Formula, Space group, Case, Functional, Remark, Defect formation energy [eV], expt.
zinc-blende BeSe, F-43m, "neutral Se interstitial, 32-atom cell, Be-rich", r2SCAN, doubtful, 6.20, -
YPtGa3, "I-4m2, tetragonal", "neutral Pt_Ga center (5-fold site), 25-atom cell, from the pure elements", r2SCAN+D3(BJ)-ATM, doubtful: it includes the strain energy of another functional's geometry, -0.41, -
ScZnAlO4, R3m, "neutral O vacancy (next to 1 Al and 3 Zn), under -3% of biaxial strain in the (0001) plane (on the ordered crystal's own axes), 28-atom cell, from the pure elements", PBEsol, -, 3.90, -
Pd, Fm-3m, "neutral Pd vacancy, 27-atom cell, from the pure elements", SevenNet-0 (machine-learned potential), -, 0.95, Pd (Fm-3m): vacancy formation energy 1.85 eV (by positron annihilation)
NbTi3Si4, Pmmm, "neutral Si vacancy (site 2 of 2), 32-atom cell, from the pure elements", LDA, -, 2.20, -
RuCuAl, Fmmm, "neutral Cu vacancy, 24-atom cell, from the pure elements", r2SCAN+SOC, doubtful: it includes the strain energy of another functional's geometry, 0.87, -
YSc4Al2N7, "Cm, monoclinic", "neutral Y_Sc center (site 2 of 4), 42-atom cell, from the pure elements", PBEsol, -, 1.04, -
Ga5AlN6, "P31m, trigonal", "neutral V_Ga center (site 2 of 2), 36-atom cell, from the pure elements", MACE-MPA-0 (machine-learned potential), -, 6.26, -
MoSi2-type Hf2Cu, "I4/mmm, tetragonal", "neutral Hf_Cu center, under -0.8% of biaxial strain in the (001) plane, 27-atom cell, Cu-rich", PBEsol, -, 2.60, -
InAlSb2, P-4m2, "neutral Al vacancy, 32-atom cell, from the pure elements", MACE-MPA-0 (machine-learned potential), -, 1.30, -
TiPtS4, "P-3m1, trigonal", "neutral Ti_S center (next to 3 Ti), 24-atom cell, from the pure elements", PET-OMAD-S (machine-learned potential), doubtful: it includes the strain energy of another functional's geometry, 2.67, -
Sn2GeSiO8, I-4, "neutral O vacancy (next to 1 Ge), 24-atom cell, from the pure elements", BLYP, doubtful: it includes the strain energy of another functional's geometry, 2.62, -
Hf3ZrMo8, "R3m, rhombohedral", "neutral V_Hf center (next to 3 Hf, 12 Mo and 1 Zr), 36-atom cell, from the pure elements", PET-OMAD-S (machine-learned potential), -, 4.96, -
CoNiGe2, Pmn21, "neutral Co vacancy, 32-atom cell, from the pure elements", PBE, -, 1.02, -
wakefieldite (yttrium vanadate), -, "neutral Vac_V center, 36-atom cell, from the pure elements", PBEsol, -, 12.23, -
InGa7N8, "P3m1, trigonal", "neutral V_N center (site 7 of 8), 48-atom cell, from the pure elements", LDA, -, 4.22, -
MgZnO2, "P3m1, trigonal", "neutral V_Zn center (site 3 of 3), 48-atom cell, from the pure elements", AM05, doubtful: it includes the strain energy of another functional's geometry, 4.71, -
MoSi4C5, P3m1, "neutral C vacancy (site 4 of 5), 40-atom cell, from the pure elements", PBE, -, 2.31, -
Cd3ZnS4, "P3m1, trigonal", "neutral V_Cd center (site 1 of 3), 32-atom cell, from the pure elements", PBEsol, -, 3.85, -
C3Si, P-4m2, "neutral C-on-Si antisite, under +1% of biaxial strain in the (001) plane, 32-atom cell, Si-rich", WC, doubtful: it includes the strain energy of another functional's geometry, 0.05, -
BeTa2, "I4/mcm, tetragonal", "neutral Be_Ta center, 24-atom cell, Ta-rich", PBE, doubtful: it includes the strain energy of another functional's geometry, 2.02, -
BaTiO3, Pm, "neutral O vacancy (next to 1 Ti), 30-atom cell, from the pure elements", MACE-MPA-0+D3(BJ) (machine-learned potential), -, 5.20, -
B2 MgRh, -, "neutral B_i center, 32-atom cell, Mg-rich", PET-MAD-S 1.6 (machine-learned potential), -, 0.21, -
NaCo5O3F5, Cm, "neutral Co vacancy (next to 4 F and 2 O), 28-atom cell, from the pure elements", PBE, not the ground state; doubtful, -0.22, -
InGa2N3, P3m1, "neutral In interstitial, 36-atom cell, from the pure elements", LDA, doubtful: it includes the strain energy of another functional's geometry, 6.35, -
In5P3Sb2, "Cm, monoclinic", "neutral V_In center (site 4 of 5), 30-atom cell, from the pure elements", r2SCAN, doubtful, 2.96, -
K3TaSb2O9, "P-3m1, trigonal", "neutral V_O center (next to 2 Sb), 30-atom cell, from the pure elements", LDA, -, 3.48, -
NaPt3B, "P6/mmm, hexagonal", "neutral B_i center, 30-atom cell, from the pure elements", LAK, doubtful: it includes the strain energy of another functional's geometry, 0.33, -
Sc4InN5, C2/m, "neutral Sc vacancy (site 1 of 2), 30-atom cell, from the pure elements", PBE, -, 8.89, -
GaAlAsSb, "Pmm2, orthorhombic", "neutral V_Al center, 32-atom cell, from the pure elements", MACE-MPA-0 (machine-learned potential), -, 1.75, -
InAlNSb, "P3m1, trigonal", "neutral Sb_Al center, 36-atom cell, from the pure elements", PET-MAD-S 1.6 (machine-learned potential), -, 2.32, -
GeSi2N4, Pm, "neutral N vacancy (site 2 of 8), 28-atom cell, from the pure elements", PBE, -, 3.90, -